Computed values

(100)-oriented Pt2Ni5Ga2 surface (C2/m, no. 12), slab thickness = 10.5 Å by PET-OMat-S (machine-learned potential) → E_surf 1.92 J m-2
scheelite-type CaMoO4 (I41/a, no. 88) by HSE06 → a 5.241 Å, unit-cell edge length c 11.46 Å; vs measured: a = 5.223, c = 11.43 Å (scheelite type)
(11-20)-oriented CaHgO2 surface (R-3m, no. 166), slab thickness = 3.6 Å by PBEsol → calculated lowest direct band-gap energy E_dir 3.045 eV
Rh5Pt2 (I4/mmm, no. 139) by HSE06 (remark: doubtful: it includes the strain energy of another functional's geometry) → ΔHf -0.01 eV per atom
(010)-oriented Ti2Ni surface (Cmcm, no. 63), slab thickness = 8.6 Å by HSE06 (remark: doubtful: it includes the strain energy of another functional's geometry) → E_surf 2.47 J m-2
GeI2 (R-3m, no. 166) by PBEsol → calculated electronic band gap 1.85 eV; vs measured: GeI2 (P-3m1): band gap = 2.59 eV (optical measurement)
(001)-oriented V2TiO5 surface (Cmcm, no. 63), slab thickness = 14.6 Å by HSE06 → EA 2.95 eV
SnTiPtSe6 (P312, no. 149) by rev-vdW-DF2 (remark: doubtful: two programs disagree under rev-vdW-DF2) → calculated electronic band gap 0.00 eV
PtTe2 (P-3m1, no. 164), substitutional Na on the Pt site, substitution level 1/9 by MS1 (remark: doubtful: it includes the strain energy of another functional's geometry) → substitutional energy 1.57 eV
PbSnSSe (Cm), (010) surface, 18.8 Å film by PBEsol → IP 4.33 eV
ScPd14Zn (P4/mmm, no. 123), neutral missing Pd atom (site 5 of 5), 32-atom supercell by r²SCAN → avg. 1NN radial relaxation around the defect (+ outward, − inward) -0.047 Å, maximum change in position of a host atom 0.091 Å
Sc3Ru2Ir, (10-10)-oriented film, around 8 Å thick, {211} surface in the parent cubic setting, substitutional Rh on the outermost Ir sites by r²SCAN → work function 3.62 eV